First-principles data

compound, symmetry, functional, remark, ω_max(Γ) [cm⁻¹], expt.
fresnoite (Ba2TiSi2O8), -, r2SCAN+U, without LO-TO splitting, 1036, -
Mg2NiWO6, R3, r2SCAN+U+rVV10, without LO-TO splitting, 820, -
In7Te10, #155, r2SCAN+rVV10, without LO-TO splitting, 198, -
Cu2MgGeTe4, #121, r²SCAN, without LO-TO splitting, 262, -
Y3In2Ga3O12, #230, r2SCANh, without LO-TO splitting, 732, -
SrBi2Te4, #166, r2SCAN+rVV10, without LO-TO splitting, 149, -
PbZr2O6, #162, B3LYP, without LO-TO splitting, 647, -
SrZr2O5, #62, r2SCANh, without LO-TO splitting, 802, -
hausmannite (trimanganese tetraoxide), -, r²SCAN, without LO-TO splitting, 629, "highest zone-centre phonon = 660 cm⁻¹ (tetragonal spinel, single crystal, 300 K, Raman scattering)"
In4SnSe8, #160, HSEsol, without LO-TO splitting, 227, -
ordered Sr0.5Ca1.5LaBiO6, #1, r2SCANh, without LO-TO splitting, 630, -
double perovskite strontium magnesium tungstate, #87, HSE06, without LO-TO splitting, 870, "highest zone-centre phonon = 857 cm⁻¹ (powder, Raman)"